DFT results

Formula & Symmetry & Case & measured & Theory & Remark & Result \\
\hline
ordered W0.75Mo0.25S0.25Se1.75 & P3m1, No. 156 & neutral antisite S on the Se sublattice (SSe) (site 7 of 7), 36-atom cell & - & HSE06@PBE & - & theoretical widest gap near the Fermi level 1.276 eV; theoretical gap between filled and empty levels 1.276 eV \\
ordered Sn0.2Si0.8C & P3m1, No. 156 & Al at the Sn position (AlSn), 1 in 4 & - & PBE & - & theoretical widest gap near the Fermi level 1.018 eV; theoretical gap between filled and empty levels 0.000 eV \\
ordered Sn0.5Ge0.5S0.5Se0.5 & Pm, No. 6 & Ga at the Ge position (GaGe) (next to 3 S), 1 in 8 & - & optB86b-vdW & - & theoretical widest gap near the Fermi level 0.461 eV; theoretical gap between filled and empty levels 0.000 eV \\
GaSe & P-6m2, No. 187 & neutral F interstitial defect (F_i), 32-atom cell & undoped GaSe (P-6m2): band gap 2.0 eV (300 K) & PBE+D3(BJ) & - & theoretical widest gap near the Fermi level 0.734 eV; theoretical gap between filled and empty levels 0.000 eV \\
chalcopyrite MgSiAs2 & I-42d & Ga substituting for Si, 1 in 8 & undoped MgSiAs2 (I-42d): band gap 1.83 eV & LDA & - & theoretical widest gap near the Fermi level 1.190 eV; theoretical gap between filled and empty levels 0.000 eV \\
baddeleyite-type HfO2 & - & neutral O monovacancy (VO) (4-fold site), 24-atom cell & undoped HfO2 (monoclinic, P21/c): band gap 6.0 eV (approximate) & PBE & - & theoretical widest gap near the Fermi level 2.133 eV; theoretical gap between filled and empty levels 1.405 eV \\
Na3Cl2Br & P-6m2, No. 187 & neutral Na monovacancy (VNa) (next to 6 Cl), 24-atom cell & - & LDA & doubtful: the moment doesn't fit the electron count, so bands are partly filled on this k-mesh & theoretical widest gap near the Fermi level 4.097 eV; theoretical gap between filled and empty levels 0.000 eV \\
ordered GaSe0.75S0.25 & P3m1, No. 156 & neutral antisite S on the Se sublattice (SSe) (site 4 of 6), 48-atom cell & - & PBE0@PBE & - & theoretical widest gap near the Fermi level 2.426 eV; theoretical gap between filled and empty levels 2.426 eV \\
Mg2CdZnO4 & P4mm & P substituting for O (next to 1 Cd, 1 Mg and 4 Zn), 1 in 16 & - & RPBE & doubtful & theoretical widest gap near the Fermi level 0.510 eV \\
SiC & P3m1, No. 156 & N at the C position (NC) (site 4 of 5), 20% N & undoped SiC (3C): band gap 2.3 eV (indirect; same value listed for 0 K and room temperature) & rSCAN & - & theoretical widest gap near the Fermi level 1.395 eV; theoretical gap between filled and empty levels 0.000 eV \\
ordered Mg0.5Zn0.5O & R3m, No. 160 & Ga at the Zn position (GaZn), under +3% of biaxial strain in the (0001) plane ({111} on the underlying cubic axes), 1 in 7 & Mg0.5Zn0.5O (alloy): band gap 4.5 eV (film, metastable solid solution) & LDA & - & theoretical widest gap near the Fermi level 1.429 eV; theoretical gap between filled and empty levels 0.000 eV \\
GaB2As3 & P3m1 & - & - & PBE0 & - & theoretical widest gap near the Fermi level 1.613 eV; theoretical gap between filled and empty levels 1.613 eV \\
ordered In1.5Al0.5O3 & R3, No. 146 & neutral Al monovacancy (VAl), 40-atom cell & - & PBEsol & - & theoretical widest gap near the Fermi level 1.678 eV; theoretical gap between filled and empty levels 0.000 eV \\
ordered MgS0.5Se0.5 & R-3m, No. 166 & Br at the S position (BrS), 1 in 8 & - & PBE+D3 & - & theoretical widest gap near the Fermi level 1.702 eV; theoretical gap between filled and empty levels 0.000 eV \\
Al7P2As5 & R3m, No. 160 & - & - & PBE & - & theoretical widest gap near the Fermi level 1.418 eV; theoretical gap between filled and empty levels 1.418 eV \\
schafarzikite-type ZnSb2O4 & - & Al at the Zn position (AlZn), 1 in 4 & - & PBE0 & - & theoretical widest gap near the Fermi level 2.874 eV; theoretical gap between filled and empty levels 0.000 eV \\